Calculated properties

Within EV93, ordered Al$_2$Se$_{1.5}$S$_{1.5}$ (No. 8) (+0.5% uniaxial deformation along [001]) is found to have a calculated smallest direct gap of 2.019 eV.
Cu2ZnGeSe4 (I-4) was studied in r²SCAN, where its calculated smallest direct gap equals 0.309 eV. As measured, it has a band gap of 1.38 eV (powder, diffuse reflectance).
Within SevenNet-0+D3(BJ) (machine-learned potential), Sb$_2$S$_2$Se (No. 166) is found to have a shear modulus (Hill average) of 10.79 GPa, a Young's modulus (Hill average) of 28.44 GPa, an elastic constant C11 of 51.15 GPa, an elastic constant C12 of 24.09 GPa, an elastic constant C13 of 17.39 GPa and an elastic constant C33 of 28.25 GPa.
ZnInAsSe (R3m) was studied in r2SCAN+D4 (remark: doubtful: it includes the strain energy of another functional's geometry), where its energy of formation equals -0.56 eV/atom.